First-principles data

NaAuO2 [Cmcm, no. 63], +3% axial strain in the [010] direction by HSE06@PBE -> theoretical smallest valence-to-conduction band gap at the same k-point 3.422 eV
TaNbCN [Cm] by r²SCAN -> ρ 11.26 g/cm^3, mean nearest-neighbour distance 2.186 Å, cell length a 10.91 Å, cell length b 6.290 Å, lattice constant c 5.468 Å, lattice angle β of the conventional cell 109.4 °
C6H12O6Re2S2 [P-1, no. 2], at p = 4 GPa by r2SCAN+rVV10 -> cell volume per atom 9.3 A^3/atom; vs experiment: C6H12O6Re2S2 (P-1) at ambient pressure: volume 11.32 Å³/atom (173 K, diffraction)
Zr3Co2Cu3 [P-62m, no. 189] by LDA -> DOS within ~0.2 eV of EF 0.921 states/eV per atom
Pb4SnS2Se3 [R-3m], +2% biaxial strain in the (0001) plane by LDA -> cell volume per atom 27.1 A^3/atom
BaSrNb2O6 [Imm2, no. 44], fixed BaSrTi2O6 cell by HSE06 -> theoretical bandgap energy 0.00 eV
C18H4Cl4As4S4 [P-1, no. 2], at p = 0.5 GPa by r2SCAN+D3(BJ) -> cell length a 7.017 Å, cell length b 8.421 Å, lattice constant c 9.871 Å, ρ 2.519 g/cm^3, mean nearest-neighbour distance 1.454 Å, shortest H–neighbor distance in the first coordination shell 1.081 Å
Ta3Mo5 [Imm2, no. 44], at p = 4 GPa by MACE-MPA-0 (machine-learned potential) -> cell volume per atom 16.3 A^3/atom